DFT results

GGA-PBEsol gives ZrGeSi2O8 (P2/m) a cell volume per atom of 10 Å³ per atom.

r²SCAN predicts that Ta3V3C2N (P3) (using the Ta3Nb3C2N cell parameters) has an average distance from each atom to its closest neighbor of 2.143 Å and a ⟨d⟩ from the V site to its 3 NNs of 2.114 Å.

SevenNet-l3i5 (machine-learned potential) gives Ag2Cu3Al3 (P-6m2) a ΔEf of 0.0 eV atom⁻¹.

PET-MAD-S 1.6 (machine-learned potential) predicts that L12 LaSn3 (Pm-3m) (uniaxial strain ∥ [001]: +2.25%) has a cell volume per atom of 27 Å³ per atom. In the lab, unstrained LaSn3 (Pm-3m) shows a volume of 27.17 Å³/atom (diffraction).

GGA-PBEsol predicts that InGaAl2N4 (Pm) (under biaxial strain of +2.25% in the (010) plane, other dimensions fixed) has an average distance from each atom to its closest neighbor of 1.955 Å, a distance from nitrogen to the closest atom in its first coordination shell of 1.893 Å and a longest N–neighbour distance in the first coordination sphere of 2.192 Å.

GGA-PBEsol predicts that TiNbRu2 (P4/mmm) (uniaxial strain ∥ [110]: -1.5%) has a lattice parameter along the a axis of 3.040 Å, a unit cell dimension c of 6.350 Å, a density of 9.704 g/cm^3, an average distance from each atom to its closest neighbor of 2.629 Å, a distance from niobium to the closest atom in its first coordination shell of 2.712 Å and a longest Nb–neighbour distance in the first coordination sphere of 3.175 Å.

GGA-PBE gives Mo2Al3 (I4/mmm) an electronic density of states near the Fermi level (within about 0.2 eV) of 0.534 states/eV per atom, a modulus of rigidity (Hill average) of 60.49 GPa, a Young's modulus E in the Hill approximation of 159.3 GPa, a C11 of 172.1 GPa, a C12 of 141.5 GPa and a C13 of 106.8 GPa.

GGA-PBEsol gives ordered Ge0.1Si0.9 (Cm) a harmonic mean of the directional hole effective masses of 0.207 m0.

PBEsol+D3(BJ) predicts that InGaAlP3 (Cm) has a cell volume per atom of 22 Å³ per atom.

GGA-PBEsol predicts that CsPbBr2I (P4/mmm) (uniaxial strain ∥ [110]: -0.8%) has a lattice parameter along the a axis of 5.873 Å, a unit cell dimension c of 6.284 Å, a density of 4.801 g/cm^3, an average distance from each atom to its closest neighbor of 3.216 Å, a distance from iodine to the closest atom in its first coordination shell of 3.142 Å and a longest I–neighbour distance in the first coordination sphere of 3.142 Å.

PBE+D3(BJ) gives VNb3S4Se4 (P-3m1) (+1% biaxial strain parallel to (0001)) a cell volume per atom of 19 Å³ per atom.

PBE+D4 gives Ag4In (P-6m2) an electronic density of states near the Fermi level (within about 0.2 eV) of 0.245 states/eV per atom.

GGA-PBEsol gives tetragonal GeO2 (at 12 GPa) a static dielectric constant of 12. Experiment gives GeO2 (P42/mnm) at ambient pressure a static permittivity of 14.5 (single crystal, in the basal plane, infrared reflectance).

GLLB-SC predicts that SiO2 (P6422) (+4.5% uniaxial strain along [1-100]) (remark: doubtful) has a harmonic mean of the directional hole effective masses of 4.098 m0.

DFT-LDA predicts that Fe3CoB2 (Fmm2) has a theoretical energy gap of 0.0 eV.

r²SCAN+D3(BJ) gives Sc3In2N5 (I4/mmm) (+1.5% biaxial strain in the (001) plane) a cell volume per atom of 12 Å³ per atom.